DFT results

| Formula | Space group | Case | experimental value | Theory | Remark | Result |
|---|---|---|---|---|---|---|
| WSe₂ | P6₃/mmc | on the lattice of WS2 | WSe2 (P63/mmc): band gap = 1.2 eV (n-type) | GW (G0W0 from PBE) | - | computed bandgap 1.0 eV |
| VReS₄ | - | 2D form | - | DFT (r2SCAN) | - | EA 4.6 eV |
| Ta₃C₂ | R3m | - | - | DFT-PBE | - | V/N 13 Å^3/atom |
| ordered Sc₀.₂₅In₀.₅Al₀.₂₅N | P4̄2m | - | - | DFT-PBEsol | - | m_e* 0.21 mₑ |
| body-centered cubic Na | - | at 4 GPa | Na (Im-3m) at ambient pressure: plasma energy = 5.7 eV (Drude fit to optical data) | DFT-PBE | - | electronic DOS in a window of about ±0.2 eV centered on the Fermi energy 0.390 states/eV per atom; average v_F 11.49 10⁵ m/s; Drude plasma energy ħω_p averaged over directions 6.840 eV; ⟨ρλ⟩ (orientational average) 11.68 10⁻¹⁶ Ω m² |
| SnSSe | - | 2D form | - | HSE06@PBE | doubtful | valence band maximum below the vacuum level 6.0 eV |
| Ge4S2SeTe | Pm | +2% biaxial strain in the (001) plane | - | GW (G0W0 from PBE) | - | computed E_g^dir 1.146 eV |
| ScIrSi₃ | I4mm | - | - | DFT (LDA) | - | electronic DOS in a window of about ±0.2 eV centered on the Fermi energy 0.317 states/eV per atom |